Calculated properties

| Compound | Symmetry | System | expt. | Theory | Remark | Result |
|---|---|---|---|---|---|---|
| LiZnPO₄ (lithium zinc phosphate) | I4̄ | - | - | HSE06 | - | computed lowest direct band-gap energy E_dir 7.065 eV |
| InGa3Te3Se | P3m1 | -1.5% biaxial strain in the (0001) plane | - | DSH | - | computed lowest direct band-gap energy E_dir 1.900 eV |
| Be2SSe | P-4m2 | - | - | HSE06 | - | computed lowest direct band-gap energy E_dir 3.628 eV |
| Cs₂TeBr₄I₂ | I4/mmm | - | - | HSE06 | - | computed lowest direct band-gap energy E_dir 2.661 eV; directionally averaged hole effective mass (harmonic mean) 1.136 mₑ |
| ZrGeO₄ (zirconium germanate) | Cmmm | +3% biaxial strain in (001), no Poisson relaxation | - | HSE06 | - | computed lowest direct band-gap energy E_dir 2.856 eV |
| CaIn₂O₄ (calcium indate) | Fd3̄m | -2.4% (001) biaxial strain | unstrained CaIn2O4 (Pnma): band gap 3.2 eV (powder, approximate, RuO2-loaded photocatalyst) | r²SCAN+rVV10 | - | computed lowest direct band-gap energy E_dir 2.599 eV |
| Hf₂ZrTiO₈ | Cmm2 | - | - | LDA | - | computed lowest direct band-gap energy E_dir 2.511 eV |
| PbSnTeSe | P2₁/m | [100]–[010] shear strain: +2.4% | - | PBEsol | doubtful: the gap is so narrow that the bands may be crossed or inverted | computed lowest direct band-gap energy E_dir 0.047 eV |
| Sr₂AuO₂Cl | R3̄m | constrained to the Sr₂AuO₂Br lattice | - | HSE06 | - | computed lowest direct band-gap energy E_dir 4.004 eV |
| Mg2SiO4 | Fd-3m | +3% uniaxial strain along [111] | unstrained Mg2SiO4 (forsterite, Pnma): band gap 8.4 eV (single crystal) | GLLB-SC | - | computed lowest direct band-gap energy E_dir 8.503 eV |
| Hf₂GeSiO₈ | C2/m | - | - | B3PW91 | - | computed lowest direct band-gap energy E_dir 3.570 eV |
| Al₃P₂Sb | I4̄m2 | uniaxial [001] strain of +2% | - | GW (G₀W₀@r²SCAN) | - | computed lowest direct band-gap energy E_dir 2.006 eV |
| A-type yttrium oxide | - | [0001]–[112̄0] shear strain: +3.6% | unstrained Y2O3 (Ia-3): band gap 5.8 eV | sX-LDA | - | computed lowest direct band-gap energy E_dir 5.657 eV |
| MgSe (magnesium selenide) | P4₂/mnm | - | MgSe (zincblende, F-43m): band gap 4.0 eV | r²SCAN+D3(BJ) | doubtful: the cell's symmetry or starting geometry may have kept it from a lower structure | computed lowest direct band-gap energy E_dir 3.351 eV |
| InGaSSe | R3m | -3% biaxial strain in (0001), no Poisson relaxation | - | r²SCAN+D4 | - | computed lowest direct band-gap energy E_dir 1.588 eV |
| RbCs₂TeF | P4/mmm | - | - | PBEsol | - | computed lowest direct band-gap energy E_dir 1.887 eV |
| arsenopyrite-type iridium pernitride | - | uniaxial [010] strain of -2.4% | - | r2SCAN | - | computed lowest direct band-gap energy E_dir 1.035 eV |
| Ba4AlGa3O10 | Fmm2 | - | - | DD-RSH-CAM | - | computed lowest direct band-gap energy E_dir 4.042 eV |
| KNaLi2Se2 | P4mm | - | - | DD-r²SCANH | - | computed lowest direct band-gap energy E_dir 4.074 eV |
| Ba₂YSbO₆ | R3̄ | constrained to the Ba₂BiSbO₆ lattice | - | HSE06 | - | computed lowest direct band-gap energy E_dir 5.155 eV |
| CaAlSiN₃ (CASN) | P2₁ | - | CaAlSiN3 (orthorhombic, Cmc21): band gap 4.91 eV | evGW0@r²SCAN | - | computed lowest direct band-gap energy E_dir 5.588 eV |
| PbCaS₂ | R3̄m | - | - | HSE06 | - | computed lowest direct band-gap energy E_dir 2.421 eV |
| Nb₂FePtSn₂ | I4̄2d | - | - | AK13 | - | computed lowest direct band-gap energy E_dir 0.676 eV |
| CsAuZrF₆ | C2 | - | - | HSE06 | - | computed lowest direct band-gap energy E_dir 3.637 eV |
| AlAs (aluminum arsenide) | - | uniaxial [110] strain of -3% | unstrained AlAs (zincblende, F-43m): smallest direct gap 3.03 eV (300 K, excitonic gap, photoluminescence) | RS-DDH | - | computed lowest direct band-gap energy E_dir 2.692 eV |
| In₃AlAs₄ | P4̄m2 | - | - | B1WC | - | computed lowest direct band-gap energy E_dir 0.931 eV |
| KBr (potassium bromide) | P4₂/mnm | - | KBr (rock-salt, Fm-3m): band gap 7.5 eV (approximate) | sX-LDA | - | computed lowest direct band-gap energy E_dir 4.867 eV |
| Li₂PtH₄ | I4/mmm | - | - | LDA | - | computed lowest direct band-gap energy E_dir 2.196 eV |
| Cd5PbSSe5 | R3 | on the lattice of Cd5HgSSe5 | - | r2SCAN | doubtful: a control may not isolate what it is meant to, or may not be quite as described | computed lowest direct band-gap energy E_dir 1.758 eV |
| MgZnO₂ | P4̄m2 | -1% (001) biaxial strain | MgZnO2 (alloy, P63mc): band gap 4.5 eV (film) | HLE17 | - | computed lowest direct band-gap energy E_dir 3.235 eV |
| SrSbNO2 | Ima2 | - | - | GW (G₀W₀@r²SCAN) | - | computed lowest direct band-gap energy E_dir 1.716 eV |
| Rb4ClBr3 | Pm-3m | - | - | DD-RSH-CAM | - | computed lowest direct band-gap energy E_dir 7.879 eV |